InAlPAs (space group R3m, rhombohedral), under biaxial strain of +1% in the (0001) plane
functional: HSE06
calculated Eg: 1.97 eV

Ca3Ti2O7 (space group I4/mmm, tetragonal), in the Sr3Ti2O7 lattice
functional: GW (G0W0 from r²SCAN)
calculated Eg: 3.68 eV
lab value: unstrained Ca3Ti2O7 (Cmc21): band gap = 3.94 eV (single crystal, 300 K, optical absorption)

TeSe3O (space group P1, triclinic), under biaxial strain of +1% in the (010) plane
functional: HSE06
calculated Eg: 2.09 eV

PdTeIBr (space group P21/m, monoclinic)
functional: HSE06+D3(BJ)
calculated Eg: 0.38 eV

Pt3Mg (space group Cmmm, orthorhombic)
functional: HSEsol+SOC
calculated Eg: 0.00 eV

Ga2AlPAs2 (space group I-4m2, tetragonal), under an applied pressure of 2 GPa
functional: HSE06
calculated Eg: 2.11 eV

Ti6Zn2As (space group P-62m, hexagonal)
functional: HSE06
calculated Eg: 0.00 eV

InGa3P2Sb2 (space group Amm2), on the lattice of InGa3P2As2
functional: optB88-vdW
calculated Eg: 0.00 eV

TaHfInC (space group P-6m2, hexagonal)
functional: HSE06
calculated Eg: 0.00 eV

Ti3NbSi2 (space group Cmmm, orthorhombic)
functional: r²SCAN
calculated Eg: 0.00 eV

BaSn3Pd (space group I4mm, tetragonal)
functional: r²SCAN+D3(BJ)-ATM
calculated Eg: 0.00 eV

wurtzite InP, uniaxial [1-100] strain of +0.5%
functional: B3PW91
calculated Eg: 1.61 eV
lab value: InP (P63mc): band gap = 1.42 eV (nanostructure, 300 K, photoluminescence)

Cs2PtF4Cl2 (space group I4/mmm, tetragonal), uniaxial [001] strain of -2%
functional: MN12-SX
calculated Eg: 3.78 eV

BaSrIn4O8 (space group Pm, monoclinic)
functional: AK13
calculated Eg: 3.43 eV

ZrSe2 (space group Cmc21, orthorhombic)
functional: HSE06+D3(BJ)
calculated Eg: 0.74 eV
lab value: ZrSe2 (P-3m1): band gap = 1.18 eV

stannite Cu2ZnGeSe4 (space group I-42m)
functional: SOGGA
calculated Eg: 0.00 eV
lab value: Cu2ZnGeSe4 (phase not stated): band gap = 1.63 eV (direct)

Sc3LiIn3Si2 (space group P-62m, hexagonal)
functional: HSE06
calculated Eg: 0.00 eV

SrMgSb (space group I4/mmm, tetragonal)
functional: SOGGA
calculated Eg: 0.00 eV

CaAl2La (space group Fm-3m, cubic)
functional: HISS
calculated Eg: 0.00 eV

RbZnCdBO3Cl2 (space group R3, rhombohedral)
functional: PBEsol
calculated Eg: 3.13 eV

TiAl2 (space group Cmcm, orthorhombic), in the MoAl2 lattice
functional: HSE06
calculated Eg: 0.00 eV

BeZnSe2 (space group R-3m, rhombohedral)
functional: HSE06
remark: doubtful
calculated Eg: 0.23 eV

thortveitite-type Sc2Si2O7
functional: DD-RSH-CAM
calculated Eg: 8.66 eV

Hf2Zr2P (space group P-3m1, trigonal)
functional: HSE06
calculated Eg: 0.00 eV